Computed values

crystal & symmetry & observed & functional & volume [Å³/atom] \\
\hline
Pt2BeZn & P4/mmm & - & r2SCAN & 12.8 \\
CaNNi & P4/mmm, no. 123 & CaNNi (P42/mmc): volume = 14.98 Å³/atom (diffraction) & r2SCAN & 14.8 \\
SnGeS2 & Pmc21 & - & r²SCAN+rVV10 & 22.7 \\
ScOCl & Cmcm & - & r²SCAN+rVV10 & 19.5 \\
RuSiV$_{2}$ & F-43m, no. 216 & - & r2SCAN & 13.0 \\
BaFKN$_{6}$ & I4/mcm, no. 140 & - & r²SCAN+rVV10 & 16.4 \\
langasite-type Ga$_{5}$La$_{3}$O$_{14}$Sn & - & volume = 13.19 Å³/atom (diffraction) & r2SCAN & 13.3 \\
LuO$_{2}$Rb & R-3m, no. 166 & volume = 15.98 Å³/atom (diffraction) & r²SCAN+rVV10 & 16.0 \\
CaYSi2 & Amm2 & - & r2SCAN & 22.5 \\
GaPtSr & Pnma, no. 62 & - & r2SCAN & 21.9 \\
Ca$_{8}$F$_{12}$O$_{40}$Si$_{19}$ & P1, no. 1 & - & r2SCAN & 14.0 \\
BaF$_{6}$Zn$_{2}$ & P-31m, no. 162 & - & r2SCAN & 15.4 \\
HoSbZr & I4/mmm, no. 139 & - & r²SCAN+rVV10 & 24.8 \\
CrMgMoO$_{4}$ & P-4m2, no. 115 & - & r²SCAN+U & 11.2 \\
SSeTh & P4$_{2}$/mmc, no. 131 & - & HSE06 & 26.4 \\
GaSeCl & Pnnm & - & HSE06+D3 & 24.6 \\